DFT results

According to DD-r2SCANH with spin-orbit coupling, Zn(SCN)2 (Fdd2) has a DD-r2SCANH minimum direct gap minus fundamental gap of 0.00 eV. According to r²SCAN, La3Ta2N6 (I4/mmm) has a phonon-limited resistivity at 300 K along the most conductive direction (r2SCAN) of 34.30 μΩ·cm. According to r2SCAN+rVV10, LiBr2 (I4/mmm) has a mean atomic volume of 27.7 A^3/atom. According to r2SCAN+rVV10, Na2SrSnSe4 (Fmm2) has a net spin moment of 0.00 Bohr magnetons per atom. According to HSE06+D3, Ga2SiF6 (Fm-3m) has a net spin moment of 0.00 Bohr magnetons per atom. At the r²SCAN level, ThZr2GeO8 (I-42m) shows a crystallographic density Dx of 6.97 g cm⁻³, a formation energy with respect to competing phases of 40 meV/atom and an E_coh of 7.00 eV atom⁻¹. According to r²SCAN, monoclinic ZrO2 (P21/c) has an electronic contribution to the dielectric constant of 4.88. In experiments on ZrO2 (phase not stated), the electronic permittivity is 4.84. According to r2SCAN, from the Fermi surface, Fe3Ru4Ge (Im-3m) has a mean plasma frequency of 3.83 eV. According to r²SCAN, WTcRuGa (F-43m) has a mean atomic volume of 14.3 A^3/atom. According to r2SCAN+rVV10, YGaO (P4/nmm) has a crystallographic density Dx of 5.14 g cm⁻³, a formation energy with respect to competing phases of 142 meV/atom, an E_coh of 5.71 eV atom⁻¹ and a density of states at the Fermi energy of 0.37 per eV per atom. According to r2SCAN+rVV10, VH2 (I4/mmm) has a crystallographic density Dx of 4.48 g cm⁻³, a formation energy with respect to competing phases of -125 meV/atom, an E_coh of 3.50 eV atom⁻¹ and a density of states at the Fermi energy of 0.41 per eV per atom. Experimentally, VH2 (Fm-3m) has a density of 4.51 g/cm³ and a cohesive energy of 3.42 eV per atom. At the r2SCAN+D4 level, GeWO4 (P2/c) shows a crystallographic density Dx of 6.46 g cm⁻³. According to HSE, HgBF4 (C2/m) has an electronic contribution to the dielectric constant of 2.30, a lowest Γ-point optical vibrational wavenumber of -17 cm⁻¹ and a maximum phonon frequency ω_max at Γ (with NAC) of 1197 cm⁻¹. At the r²SCAN level, WMo2Te2O15 (P1) (no spin) shows a mean atomic volume of 12.3 A^3/atom. At the r²SCAN level, LiAg6In (Fm-3m) shows a net spin moment of 0.00 Bohr magnetons per atom. According to r²SCAN, tellurium dioxide (P-42_1m) has an electronic contribution to the dielectric constant of 4.14. Measurements on TeO2 (alpha, tetragonal paratellurite, P41212) find an electronic permittivity of 5.38 (single crystal, along c, 300 K, FT-IR reflectance). At the r²SCAN level, Pd5HgIn4 (R-3m) shows a crystallographic density Dx of 11.34 g cm⁻³, a formation energy with respect to competing phases of 23 meV/atom, an E_coh of 3.56 eV atom⁻¹ and a density of states at the Fermi energy of 0.32 per eV per atom. According to HSE, CsYP2O7 (P21/c) has a calculated minimum vertical gap between the valence and conduction bands of 6.97 eV. At the r²SCAN level, Nb2CS MAX phase shows a mean atomic volume of 13.8 A^3/atom. According to r²SCAN, ScHfN2 (P4/mmm) has a crystallographic density Dx of 9.14 g cm⁻³, a formation energy with respect to competing phases of -5 meV/atom, an E_coh of 7.10 eV atom⁻¹ and a density of states at the Fermi energy of 0.21 per eV per atom. According to isotropic Eliashberg theory in PBEsol, Lu2TaMoC4 (R-3m) has an isotropic Eliashberg Tc of 12.2 K. At the PET-MAD, harmonic, on a structure that the potential relaxed and DFT didn't level, Ti3Ta2Mo2Zn (P4/mmm) shows a minimum optical mode frequency at Γ from a machine-learning force field (MLFF, imaginary modes negative) of 66 cm⁻¹, an ω_max(Γ) (MLIP, no LO-TO splitting) of 257 cm⁻¹, a minimum phonon frequency over cell-doubling q-points with a machine-learned interatomic potential (negative values denote imaginary frequencies) of 30 cm⁻¹, a wavenumber of the largest imaginary mode from a machine-learned force field (written as negative, 0 if absent) of 0 cm⁻¹, a maximum phonon frequency (machine-learning potential) of 263 cm⁻¹ and a first moment of the normalised phonon DOS from a machine-learned potential of 168 cm⁻¹. According to r²SCAN, TlSn4SbO12 (P2_12_12) has a crystallographic density Dx of 7.54 g cm⁻³, a formation energy with respect to competing phases of 37 meV/atom and an E_coh of 4.50 eV atom⁻¹. According to isotropic Eliashberg theory in r2SCAN, ZrCuSi2 (P4/nmm) has an isotropic Eliashberg Tc (r2SCAN) of 0.3 K. At the self-consistent phonons (a learned potential corrected by r2SCAN+rVV10, on DFT's structure as the potential relaxed it when warm) level, cubic cesium antimonide (temperature: 300) shows a minimum static SCPH frequency in the supercell at 300 K with a machine-learned potential corrected to r2SCAN of -3 cm⁻¹, a static frequency of the softest cell-doubling mode at 300 K (SCPH, r2SCAN-corrected potential) of -3 cm⁻¹, a static SCPH frequency of the lowest zone-center optical mode at 300 K using an r2SCAN-corrected MLIP of 46 cm⁻¹, a SCPH static frequency of the lowest Γ-point optical mode (if polar) at 300 K with an r2SCAN-corrected MLIP of 46 cm⁻¹, a SCPH anharmonicity score at 300 K for the structure relaxed by a machine-learned interatomic potential corrected to r2SCAN-rVV10 of 0.54 and an equilibrium volume at 300 K (SCPH, r2SCAN-corrected MLIP) of 48.57 A^3/atom. At the r²SCAN level, Ruddlesden-Popper barium orthostannate (I4/mmm) (temperature: 300, carriers: electrons, doping: 19) shows an AMSET input high-frequency relative permittivity of 4.0, a static dielectric constant used in AMSET of 17.4, an effective polar-optical-phonon (POP) energy of 50 meV and a longitudinal modulus CL as entered in AMSET of 185 GPa. According to a learned potential, at 300 K with vibrations, on a structure that the potential relaxed and DFT didn't, Y3Si (Pnma) has a volume at 300 K from a machine-learned potential including vibrational effects of 27.69 A^3/atom. At the r²SCAN level, Ta2CrOs (Fm-3m) shows a ΔEf of -0.31 eV atom⁻¹. According to r2SCAN's bands fitted to HSE06's (with spin-orbit coupling), Y2SiCl2 (P-3m1) (temperature: 300, bands: hse06, doping: 20) has a band gap (+) or band overlap (−) of the band structure used, in HSE06 with SOC of 0.28 eV. According to GGA-PBEsol, CoPdP (P4/nmm) has a ρ(300 K) of 23.9 μΩ·cm. According to r²SCAN, TmTl6 (Fm-3m) (remark: 4f moments left out) has a net spin moment of 0.00 Bohr magnetons per atom. According to r²SCAN, CaBe2As2 (P-3m1) has a net spin moment of 0.00 Bohr magnetons per atom.